Calculated properties

According to DFT-r2SCAN, the (10-10) facet of LaScPd2Ga2 (P-3m1, No. 164) (7.7 Å thick film) has a work function of 3.7 eV.
At the evGW0@r2SCAN level, Ga3P2Sb (Cm) shows a calculated band gap of 1.0 eV. Experimentally, Ga3P2Sb (alloy, F-43m) has a band gap of 1.65 eV (film).
According to PET-OMat-S (machine-learned potential), cobalt on the iron site in Zr2Nb3Fe (R-3m, No. 166) (substituted fraction x = 1/4) has a substitution energy of -0.1 eV.
At the DFT (LDA) level, Bi substituting for Sb in Au2In2SnSb (P-4m2) (1 in 4) (remark: doubtful: it includes the strain energy of another functional's geometry) shows a substitution energy of 0.0 eV.
At the DFT-r2SCAN level, the (100) facet of Cs2CuMnCl6 (I4/mmm, No. 139) (3.6 Å thick film) shows an ionization energy of 6.0 eV.
At the HSE12s level, the (010) facet of Sr6SeTe5 (C2/m, No. 12) (6.9 Å thick film) shows an electron affinity of 2.6 eV.
According to DFT-r2SCAN, CoPTe (Pca2_1, No. 29) has a volume of 17 Å³/atom.
According to r2SCAN+D3(BJ)-ATM, the (100) facet of Cs2VF4 (I4/mmm, No. 139) (6.3 Å thick film) (remark: not the ground state) has a calculated band gap of 0.6 eV.